First-principles data

PBEsol run on CsAlSiO4 in C2 finished: volume = 16.3 Å³/atom; vs observed: CsAlSiO4 (Pna21): volume 16.22 Å³/atom (diffraction)
PBE+U run on Na2Li4V2O7 in C2 finished: largest spin moment on one atom = 1.010 μB
PBEsol run on wurtzite indium arsenide in P63mc finished: volume = 28.2 Å³/atom; vs observed: InAs (F-43m): volume 27.79 Å³/atom (diffraction)
PBE run on CaAl2 in P6/mmm, started as P-3m1 finished: volume = 22.6 Å³/atom; vs observed: CaAl2 (Fd-3m): volume 21.49 Å³/atom (diffraction)
PBE run on cubic SrRuO3 in Pm-3m finished: volume = 12.4 Å³/atom; vs observed: SrRuO3 (Pnma): volume 12.08 Å³/atom (diffraction)
PBE run on O8 V3 W1 in P1, at the lattice parameters of Hf3WO8 finished: largest spin moment on one atom = 1.418 μB
LAK run on Al8 Co1 Ni7 in Pmmm finished: net moment = 0.08 μB/atom
optB86b-vdW run on Ti4ZnSnN2 in P-6m2, -1% biaxial strain in the (0001) plane finished: calculated band gap = 0.00 eV
PBE run on Ag1 Co1 in P-6m2 finished: net moment = 0.85 μB/atom
r²SCAN run on Al8 Cu1 Ni1 Ti2 in P4/mmm finished: net moment = 0.15 μB/atom
r²SCAN run on Sn2SiGeSe8 in Pmmm finished: energy of formation = -0.08 eV/atom
PBE0@PBE run on ordered W0.75Mo0.25SeTe in Pmm2, +2% uniaxial deformation along [001], cell otherwise fixed (remark: doubtful: the step to a band edge, which was taken from another method's bands, may not hold here) finished: calculated band gap = 1.75 eV
RPBE run on S5 Ta2 in Pmmn finished: mean electron mass = 1.04 m_e
HSE06@PBE run on Ge1 O6 Si2 in C2, (001) biaxial strain, ε∥ = -4.5%, ε⊥ = 0 finished: calculated smallest direct gap = 6.956 eV
PET-OMat-S (machine-learned potential) run on C1 N1 Ta1 Zr1 in P3m1 finished: volume = 12.1 Å³/atom
PBE run on Cu4 Sc1 Y3 in Im-3m finished: calculated band gap = 0.00 eV